Compound & Space group & Case & Functional & Calculated lowest direct bandgap [eV] & measured \\
\hline
GaAlO₃ & R3c & -3% (0001) biaxial strain, out-of-plane dimension fixed & HSE06@PBE & 6.033 & GaAlO3 (alloy, R-3c): band gap 6.45 eV (film, XPS energy-loss onset) \\
Ba2TiPbO6 & P4/mmm & at 16 GPa & DFT (PBEsol) & 1.248 & - \\
Ga₂Al₄As₃Sb₃ & Cm & +2.25% shear, axes [100] and [010] & PBE0@PBE & 1.620 & - \\
CdZn3O4 & Pm & +3% biaxial strain in the (001) plane, other dimensions held & HSE06 hybrid DFT & 1.758 & CdZn3O4 (alloy, P63mc): band gap 2.46 eV (film, near-band-edge luminescence) \\
baddeleyite-type HfO₂ & - & - & LAK & 4.851 & smallest direct gap 5.61 eV (monoclinic, powder, 300 K, diffuse reflectance) \\
MoW₃Te₈ & Imm2 & uniaxial strain ∥ [001]: -2.25% & r2SCAN meta-GGA & 1.036 & - \\
InScAl₂O₆ & P2₁/c & (001) plane strained biaxially by -0.5% & r2SCAN meta-GGA & 2.856 & - \\
GaAl₃N₄ & P4̄m2 & - & PBEsol+D3(BJ) & 3.296 & GaAl3N4 (alloy, P63mc): band gap 5.2 eV (film, doped, 295 K, photoluminescence) \\
AlB₂N₃ & C2/m & at p = 1.5 GPa & HSE06@PBE & 4.519 & - \\
Cd₂ZnTe₃ & I4̄m2 & - & PBE+rVV10L & 0.645 & - \\
hexagonal LaCl₃ & - & - & rev-vdW-DF2 & 4.499 & band gap 7.0 eV \\
NaPbZrNbO₆ & F4̄3m & - & DFT-LDA & 2.522 & - \\
SnGeO4 & P321 & at 1 GPa & DFT (PBEsol) & 2.222 & - \\
Zn₂SSe & P3m1 & - & DFT-LDA & 1.357 & - \\
Cu₂S & Pn3̄m & - & HSEsol & 2.623 & Cu2S (γ): smallest direct gap 1.83 eV (film, 300 K, transmission and reflection) \\
Pb₂ZrTiO₆ & P4mm & uniaxial strain ∥ [110]: -2% & DFT (PBEsol) & 2.155 & - \\